DFT results

When tetragonal ordered AlP0.5As0.5 in P-4m2 is calculated with revPBE, the theoretical band gap E_g is 1.36 eV.

When rhombohedral MgCaO2 in R-3m (-1% biaxial strain in the (11-20) plane) is calculated with PBEsol, the theoretical band gap E_g is 4.30 eV.

When tetragonal ordered GaP0.75As0.25 in P-4m2 is calculated with PBEsol, the theoretical band gap E_g is 1.29 eV. Experiment gives GaP0.75As0.25 (alloy, F-43m) a band gap of 2.12 eV (300 K, indirect, single-crystal epitaxial film, optical measurement).

We ran PBE on trigonal CdZrCSe in P3m1 and found that its theoretical band gap E_g is 0.91 eV.

We ran r²SCAN on hexagonal CdZn2Te3 in P6_3mc and found that its theoretical band gap E_g is 1.37 eV.

We ran LAK on a 2D slab of GeSnS2Se2 and found that its theoretical band gap E_g is 0.92 eV.

We ran GW (G0W0 from PBE) on 3R-WS2 and found that its theoretical band gap E_g is 1.28 eV. Measurements on WS2 (R3m) find an optical gap of 2.07 eV (3R).

When hexagonal Hf3Ti2Ga3 in P6_3/mcm (+1.6% biaxial strain in the (0001) plane, other dimensions held) is calculated with PBEsol, the theoretical band gap E_g is 0.00 eV.

We ran GW (G0W0 from LDA) on rock-salt CaS in Fm-3m and found that its theoretical band gap E_g is 4.21 eV. In experiments on it, the band gap is 4.4 eV (indirect).

We ran HSE06 on tetragonal TiTaO4 in I-4m2 and found that its theoretical band gap E_g is 0.00 eV.

We ran HSE06 on trigonal WSSe in P-3m1 and found that its theoretical band gap E_g is 1.21 eV. Experiment gives WSSe (P3m1) an optical gap of 1.9 eV (film, 1 layer, 0 K, photoluminescence).

When wurtzite MgTe in P6_3mc is calculated with PBEsol, the theoretical band gap E_g is 2.39 eV. Experimentally, it has a band gap of 3.49 eV (β, wurtzite, direct).

When tetragonal Ir2Cu in I4/mcm is calculated with revPBE, the theoretical band gap E_g is 0.00 eV.

We ran PBEsol+D3 on trigonal In3GaSe3S in P3m1 (-1.2% biaxial strain in the (0001) plane) and found that its theoretical band gap E_g is 0.54 eV.

When a 2D slab of ZrPtS2Se2 (+4.5% uniaxial strain along a shortest lattice vector) is calculated with HSE06@PBE, the theoretical band gap E_g is 1.20 eV.

We ran r²SCAN on tetragonal GeSi11 in P-4m2 (+2.4% biaxial strain in the (001) plane) and found that its theoretical band gap E_g is 0.33 eV.